## RbLi2BrCl2 (Immm), under uniaxial strain of -1.6% in the [010] direction
DFT-LDA results
ΔE vs. the undeformed cell: 0.649 meV per atom
uniaxial stress (+ tensile, − compressive): -0.550 GPa

## Pb2CdBr6 (P-31m), under uniaxial strain of -0.5% in the [11-20] direction
DSH results
calculated smallest direct gap: 4.380 eV

## BaCeCo2O6 (P4/mmm)
DFT (PBEsol) results
remark: doubtful
net spin moment: 0.30 Bohr magnetons per atom

## rutile MgF2, -3% isotropic strain within the (001) plane
optB88-vdW results
remark: doubtful: the differences between the cells may be largely numerical noise or rounding; without LO-TO splitting
maximum zone-center phonon frequency (no LO-TO splitting): 540 cm^-1
expt.: unstrained MgF2 (P42/mnm): highest zone-centre phonon = 515 cm⁻¹ (polarized Raman scattering at room temperature)

## AuRhGeS4 (Imma), -2.25% biaxial strain in (100), no Poisson relaxation
r2SCAN meta-GGA results
remark: doubtful: two programs disagree under PBEsol
ΔE vs. the undeformed cell: 15.64 meV per atom

## TaAgGa2 (P4/mmm)
AM05 results
density of states N(E) averaged over approximately E_F ± 0.2 eV: 0.293 states/eV per atom
average Fermi velocity: 6.295 10⁵ m/s

## BaGd2NiO5 (Immm)
HSE06 hybrid DFT results
net spin moment: 1.78 Bohr magnetons per atom

## K2AsGeH (P21/m)
HSE06 hybrid DFT results
calculated smallest direct gap: 0.992 eV

## bcc Fe (Im-3m), under uniaxial strain of -0.8% in the [111] direction
LDA+SOC results
net spin moment: 2.02 Bohr magnetons per atom
expt.: unstrained Fe (α, bcc, Im-3m): saturation moment per atom = 2.216 μB

## BaGd2Se3 (C2/m), +1.6% isotropic strain within the (100) plane
HSE06 hybrid DFT results
density of states N(E) averaged over approximately E_F ± 0.4 eV: 0.357 states/eV per atom
largest atomic spin magnetic moment: 7.168 Bohr magnetons
ΔE vs. the undeformed cell: 4.344 meV per atom
mean in-plane stress (negative in compression): 1.519 GPa

## Fr2CuF5 (P4/mmm)
mBEEF results
spin polarisation in the vicinity of the Fermi level: 70.59 %
largest atomic spin magnetic moment: 1.105 Bohr magnetons

## Mo3Rh4Ir (Cmm2)
vdW-DF-cx results
density of states N(E) averaged over approximately E_F ± 0.2 eV: 0.965 states/eV per atom

## PtInSi (P4/nmm), under uniaxial strain of -0.75% in the [110] direction
vdW-DF2 results
density of states N(E) averaged over approximately E_F ± 0.2 eV: 0.328 states/eV per atom

## CoPt4 (I4/mmm), AFM, alternating (110) planes
DFT (PBEsol) results
net spin moment: 0.00 Bohr magnetons per atom

## Sr2CN2H2 (P-3m1)
r2SCAN meta-GGA results
elastic-constant Debye temperature T_D: 260.2 K

## In2GaTe2S (P4mm)
r²SCAN+D3(BJ) results
density of states N(E) averaged over approximately E_F ± 0.2 eV: 0.351 states/eV per atom

## LaNiSi (I41md)
HSE06 hybrid DFT results
V/N: 20.3 Å³/atom

## WSe2 (P-6m2), at 2 GPa
rev-vdW-DF2 results
m_e*: 0.52 m_e

## Au2ZnIn3 (Pn-3m), on the lattice of Au2Al3Zn
HSE06 hybrid DFT results
remark: doubtful
density of states N(E) averaged over approximately E_F ± 0.4 eV: 0.296 states/eV per atom

## Co7Ir (P4/mmm)
r2SCAN meta-GGA results
net spin moment: 1.75 Bohr magnetons per atom

## Fe2Ru2Pt4Ni5 (Cm)
r2SCAN meta-GGA results
crystal density: 13.61 g/cm³
mean nearest-neighbour distance: 2.541 Å
unit cell dimension a: 13.61 Å
lattice parameter b: 3.647 Å
unit-cell edge length c: 9.631 Å
lattice parameter β (conventional cell): 134.9 degrees

## Pb2TiBiSe6 (R-3), -2% isotropic strain within the (0001) plane
SevenNet-l3i5 (machine-learned potential) results
V/N: 28.0 Å³/atom

## ordered In0.2Ga0.8P0.4Sb0.6 (Imm2)
PET-MAD-S 1.6 (machine-learned potential) results
lowest optical phonon frequency at Γ (imaginary shown as negative): 44.94 cm^-1

## SrCaZrVO6 (F-43m)
DFT-LDA results
density of states N(E) averaged over approximately E_F ± 0.2 eV: 0.358 states/eV per atom
spin polarisation in the vicinity of the Fermi level: 51.66 %
largest atomic spin magnetic moment: 0.695 Bohr magnetons

## C16H8F6O6S2 (P-1)
HSE06+D3 results
remark: doubtful
m_e*: 3.12 m_e

## TiPt2S2Se4 (Cm), in the ZrPt2S2Se4 lattice
HSE06+D3 results
calculated bandgap energy: 1.15 eV

## Cr2FeGaN (P4/mmm)
HSE06 hybrid DFT results
remark: doubtful
G_VRH: 69.94 GPa
Young's modulus (Voigt–Reuss–Hill average): 175.3 GPa
elastic tensor component C11: 252.1 GPa
elastic tensor component C12: 64.80 GPa
elastic tensor component C13: 59.44 GPa
elastic tensor component C33: 201.5 GPa

## Y2NiPdAs2 (Pmc21), under uniaxial strain of +0.8% in the [010] direction
TASK results
density of states N(E) averaged over approximately E_F ± 0.4 eV: 0.288 states/eV per atom

## RuP4 (C2221)
BLYP results
hole effective mass (harmonic mean over directions): 0.437 m_e

## CaLaAlS4 (P21/m)
HSE06 hybrid DFT results
calculated smallest direct gap: 2.856 eV

## Co3Ni2Cu (P3m1)
MGGAC results
net spin moment: 1.13 Bohr magnetons per atom

## HfTiFe3P2 (R3m)
HSE06 hybrid DFT results
V/N: 12.3 Å³/atom